Calculated properties

GGA-PBEsol predicts that PtCaGe (P-6m2) has a calculated bandgap of 0.00 eV. r2SCAN+rVV10 predicts that ZnBa2TeO6 (Fm-3m) has a calculated bandgap of 1.63 eV. Experimentally, ZnBa2TeO6 (12-layer polytype, R-3m) has a band gap of 3.52 eV (powder, UV-visible absorption). HSE gives ScGeS3 (C2/m) a calculated bandgap of 1.67 eV. HSE gives Na2SnO2 (sodium stannite) (P21/c) a calculated bandgap of 2.41 eV. HSE gives BeNaAs (P63/mmc) a calculated bandgap of 2.00 eV. vdW-DF3-opt2 gives LuSe2S (Cmcm) a calculated bandgap of 0.00 eV. HSE predicts that TiLi2N2 (P-3m1) has a calculated bandgap of 1.88 eV. GW (G0W0 from r2SCAN) gives half-Heusler IrHfSb (F-43m) (start: r²SCAN) a calculated bandgap of 1.61 eV.